Calculated properties

| compound | symmetry | system | functional | remark | result | experiment |
|---|---|---|---|---|---|---|
| rock-salt potassium chloride | No. 225 | - | DFT (PBE) | - | calculated smallest direct gap 4.978 eV | band gap 8.5 eV (NaCl type) |
| α-lithium aluminate | No. 166 | +1.6% biaxial strain in the (11-20) plane | DFT (PBE) | - | energy relative to the unstrained cell 4.237 meV/atom; mean in-plane stress, positive in tension 4.978 GPa | - |
| silver gallium telluride (AgGaTe₂) | No. 122 | - | DFT (PBEsol) | doubtful: the gap is so narrow that the bands may be inverted | electron effective mass 0.03 electron masses | - |
| B2 WMo | Pm-3m | - | EAM (force field) | - | longitudinal speed of sound in a polycrystal 5.723 km/s; transverse speed of sound in a polycrystal 3.067 km/s; elastic Debye temperature 405.5 K | - |
| TiMo₂ | No. 139 | on the lattice of WMo2 | DFT (PBEsol) | - | mean distance to the nearest neighbour 2.686 Å; mean distance from the Ti site to its 8 nearest neighbours 2.750 Å | - |
| hexagonal close-packed magnesium | - | - | r2SCAN meta-GGA | - | elastic constant C33 76.44 GPa; elastic constant C44 21.99 GPa; Drude plasma energy (mean over directions) 7.357 eV; Drude plasma energy (in the basal plane) 7.136 eV; Drude plasma energy (along c) 7.781 eV; resistivity times mean free path, ρλ (mean over directions) 10.51 10⁻¹⁶ Ω m² | C33 61.7 GPa (hcp, single crystal, 298 K), C44 16.32 GPa (hcp, single crystal, 298 K, adiabatic) |
| gamma-titanium aluminide | No. 123 | -1% uniaxial strain along [110] | PET-OMat-S (machine-learned potential) | - | energy relative to the unstrained cell 0.434 meV/atom; uniaxial stress, positive in tension -0.875 GPa | - |
| Ta₂MoCN₂ | No. 38 | - | DFT (PBEsol) | - | bulk modulus 325 GPa | - |
| Al₂TaRu₃ | No. 123 | - | DFT (PBE) | doubtful: it includes the strain energy of another functional's geometry | formation energy -0.64 eV per atom | - |
| TiSiC₂ | No. 115 | - | DFT-LDA | - | elastic constant C13 146.7 GPa; elastic constant C33 311.3 GPa; elastic constant C44 48.38 GPa; Poisson's ratio (Hill average) 0.366; longitudinal speed of sound in a polycrystal 8.720 km/s; transverse speed of sound in a polycrystal 4.006 km/s | - |
| AuCu3-type LaPd₃ | - | -3.6% biaxial strain in the (001) plane | PET-OMAD-S (machine-learned potential) | - | volume 17.1 Å³ per atom | unstrained LaPd3 (Pm-3m): volume 18.98 Å³/atom (diffraction) |
| TiNbCo₆ | No. 187 | - | SevenNet-l3i5 (machine-learned potential) | - | lowest optical phonon at the zone centre (negative if imaginary) 80.03 cm⁻¹ | - |
| MgCNi3 | Pm-3m | at 3 GPa | DFT (PBEsol) | - | density of states within about 0.2 eV of the Fermi level 0.856 states/eV per atom; Drude plasma energy (mean over directions) 3.402 eV; resistivity times mean free path, ρλ (mean over directions) 10.98 10⁻¹⁶ Ω m² | MgCNi3 (Pm-3m) at ambient pressure: plasma energy 2.11 eV (polycrystal, 300 K, Drude-Lorentz fit to infrared conductivity) |
| Nb | Im-3m | at 6 GPa | r2SCAN meta-GGA | - | density of states within about 0.2 eV of the Fermi level 1.409 states/eV per atom; mean Fermi velocity 6.034 10⁵ m/s; Drude plasma energy (mean over directions) 9.553 eV; resistivity times mean free path, ρλ (mean over directions) 3.875 10⁻¹⁶ Ω m² | Nb (Im-3m) at ambient pressure: plasma energy 7.21 eV (from infrared Drude fit, optical), product of resistivity and mean free path 3.7 10⁻¹⁶ Ω m² (the empirical constant of Goodman and Kuhn) |
| rock-salt LiCl | Fm-3m | at 2 GPa | GW (G0W0 from PBE) | - | calculated smallest direct gap 9.464 eV | LiCl (rock salt, Fm-3m) at ambient pressure: band gap 9.4 eV (mostly low-temperature values) |
| zinc-blende ZnSe | F-43m | - | PW91 | - | calculated band gap 1.16 eV | band gap 2.6 eV (0 K) |